Computed values

Calculations on MnFe5Sn2Ge2 [#8] with PBE yield a lattice constant a of 8.991 Å, a length of lattice vector b of 5.165 Å, a lattice parameter c of 7.075 Å, a crystal density of 7.978 g/cm³, a mean nearest-neighbour (NN) spacing of 2.539 Å and a cell angle beta (conventional cell) of 114.7 °.
With PBE, we obtain for CrMn2BSi [#140] a lattice constant a of 5.246 Å and a lattice parameter c of 8.133 Å.
Calculations on Ta2Nb3N5 [C2/m] with r2SCAN yield a lattice constant a of 10.43 Å, a length of lattice vector b of 3.063 Å, a lattice parameter c of 7.670 Å, a crystal density of 10.96 g/cm³, a mean nearest-neighbour (NN) spacing of 2.157 Å and a cell angle beta (conventional cell) of 118.5 °.
Calculations on Ga5N2As3 [Imm2] with r2SCAN yield a lattice constant a of 3.684 Å, a length of lattice vector b of 18.79 Å, a lattice parameter c of 5.076 Å, a crystal density of 5.684 g/cm³, a mean nearest-neighbour (NN) spacing of 2.141 Å and a shortest N nearest-neighbour distance of 1.978 Å.
With PBEsol, we obtain for PbGe5 [#4] (+1% equibiaxial strain in (001)) a lattice constant a of 6.108 Å, a length of lattice vector b of 6.135 Å, a lattice parameter c of 7.322 Å, a crystal density of 6.904 g/cm³, a mean nearest-neighbour (NN) spacing of 2.543 Å and a shortest Pb nearest-neighbour distance of 2.787 Å.
With PBEsol, we obtain for Sn5Ge5Si6 [Cm] (+2.25% biaxial strain in the (001) plane) a lattice constant a of 28.61 Å, a length of lattice vector b of 4.198 Å, a lattice parameter c of 7.105 Å, a crystal density of 4.542 g/cm³, a mean nearest-neighbour (NN) spacing of 2.498 Å and a shortest Sn nearest-neighbour distance of 2.578 Å.
Experiment gives Zn2Te3O8 (C2/c) a = 12.681, b = 5.2, c = 11.786 Å (single crystal, single-crystal X-ray diffraction, on the paper's own axes). Calculations on zincospiroffite (Zn2Te3O8) with PBEsol yield a lattice constant a of 12.57 Å, a length of lattice vector b of 5.208 Å, a lattice parameter c of 11.68 Å, a crystal density of 5.649 g/cm³, a mean nearest-neighbour (NN) spacing of 1.939 Å and a cell angle beta (conventional cell) of 99.39 °.
With PBEsol, we obtain for EuScMn4P4 [P2/m] (+0.8% uniaxial strain along [010]) a lattice constant a of 6.378 Å, a length of lattice vector b of 3.766 Å, a lattice parameter c of 6.421 Å, a crystal density of 5.820 g/cm³, a mean nearest-neighbour (NN) spacing of 2.334 Å and a shortest P nearest-neighbour distance of 2.219 Å.
Calculations on RbKMnAs2 [#63] with PBE yield a lattice constant a of 6.776 Å, a length of lattice vector b of 16.18 Å and a lattice parameter c of 5.597 Å.
With PBEsol, we obtain for Pb6S3Se2Te [#123] (at p = 0.5 GPa) a lattice constant a of 4.283 Å, a lattice parameter c of 18.13 Å, a crystal density of 8.111 g/cm³, a mean nearest-neighbour (NN) spacing of 2.991 Å, a shortest Se nearest-neighbour distance of 2.964 Å and a longest Se bond length in the first coordination shell of 3.029 Å.
Calculations on W2S3Se [#156] (at p = 1.5 GPa) with r2SCAN+D3(BJ) yield a lattice constant a of 3.187 Å, a lattice parameter c of 12.31 Å, a crystal density of 8.324 g/cm³ and a mean nearest-neighbour (NN) spacing of 2.422 Å.
With PBEsol, we obtain for SrMnBi2 [#119] (+2.25% uniaxial deformation along [110]) a lattice constant a of 4.553 Å, a lattice parameter c of 22.11 Å, a crystal density of 8.126 g/cm³, a mean nearest-neighbour (NN) spacing of 3.045 Å, a shortest Mn nearest-neighbour distance of 2.787 Å and a longest Mn bond length in the first coordination shell of 2.787 Å.
With PBE, we obtain for K2CuBiBr6 [#225] (at p = 1 GPa) a lattice constant a of 10.92 Å, a crystal density of 4.231 g/cm³, a mean nearest-neighbour (NN) spacing of 2.884 Å, a shortest Cu nearest-neighbour distance of 2.608 Å, a longest Cu bond length in the first coordination shell of 2.608 Å and a dilatation ΔV/V of -3.562 %.
With PBE, we obtain for HgZnTe2 [#115] (-1.5% uniaxial deformation along [001]) a lattice constant a of 4.540 Å, a lattice parameter c of 6.336 Å, a crystal density of 6.628 g/cm³, a mean nearest-neighbour (NN) spacing of 2.730 Å, a shortest Te nearest-neighbour distance of 2.690 Å and a longest Te bond length in the first coordination shell of 2.851 Å.
Calculations on TaSbO5 [#6] (-1.5% equibiaxial strain in (001)) with PBEsol yield a lattice constant a of 3.809 Å, a length of lattice vector b of 3.777 Å, a lattice parameter c of 6.717 Å, a crystal density of 6.749 g/cm³, a mean nearest-neighbour (NN) spacing of 1.907 Å and a shortest Ta nearest-neighbour distance of 1.869 Å.
Calculations on TaVNbCN2 [#38] (-1.5% equibiaxial strain in (010)) with r2SCAN yield a lattice constant a of 5.564 Å, a length of lattice vector b of 9.121 Å, a lattice parameter c of 5.039 Å, a crystal density of 9.474 g/cm³, a mean nearest-neighbour (NN) spacing of 2.062 Å and a shortest Ta nearest-neighbour distance of 2.134 Å.
Calculations on MoSiC2 [#160] with PBE yield a lattice constant a of 3.111 Å, a lattice parameter c of 16.76 Å, a crystal density of 5.252 g/cm³ and a mean nearest-neighbour (NN) spacing of 1.935 Å.
Calculations on Ta3VO10 [Pm] (+1.5% biaxial strain in the (001) plane) with r2SCAN yield a lattice constant a of 3.951 Å, a length of lattice vector b of 3.847 Å, a lattice parameter c of 12.57 Å, a crystal density of 6.550 g/cm³, a mean nearest-neighbour (NN) spacing of 1.843 Å and a shortest O nearest-neighbour distance of 1.599 Å.
With PBE+D3(BJ), we obtain for W3ReS4Se4 [#156] (at p = 4 GPa) a lattice constant a of 3.162 Å, a lattice parameter c of 24.06 Å, a crystal density of 9.421 g/cm³ and a mean nearest-neighbour (NN) spacing of 2.444 Å.
When KLaSiS4 (monoclinic) is measured, the density is 3.127 g/cm³ (single crystal, from X-ray cell). With r2SCAN, we obtain for KLaSiS4 [#11] a lattice constant a of 6.612 Å, a length of lattice vector b of 6.616 Å, a lattice parameter c of 8.709 Å, a crystal density of 3.049 g/cm³, a mean nearest-neighbour (NN) spacing of 2.391 Å and a cell angle beta (conventional cell) of 107.1 °.
Calculations on a sheet of Hf4PtS8TeSe with PBE yield a lattice constant a of 3.686 Å, a length of lattice vector b of 31.14 Å, a mean nearest-neighbour (NN) spacing of 2.537 Å, a distance between the outermost atomic planes of 3.654 Å, a shortest Se nearest-neighbour distance of 2.649 Å and a longest Se bond length in the first coordination shell of 2.712 Å.
When Fe (Im-3m) is measured, a = 2.86 Å (bcc, 298 K) and the density is 7.87 g/cm³ (α, bcc, 298 K). With LDA, we obtain for Fe (iron) [#229] (relaxed from bcc) a lattice constant a of 2.750 Å, a crystal density of 8.922 g/cm³, a mean nearest-neighbour (NN) spacing of 2.381 Å and a shortest distance between iron and a neighbouring atom of 2.381 Å.
Calculations on Co5Ni3Si2Ge2 [#25] with PBE yield a lattice constant a of 3.947 Å, a length of lattice vector b of 4.987 Å, a lattice parameter c of 6.868 Å, a crystal density of 8.256 g/cm³ and a mean nearest-neighbour (NN) spacing of 2.333 Å.
Calculations on PdNi3Ge2Si2 [#6] (+0.8% equibiaxial strain in (100)) with PBEsol yield a lattice constant a of 5.296 Å, a length of lattice vector b of 3.437 Å, a lattice parameter c of 5.860 Å, a crystal density of 7.535 g/cm³, a mean nearest-neighbour (NN) spacing of 2.330 Å and a shortest Si nearest-neighbour distance of 2.299 Å.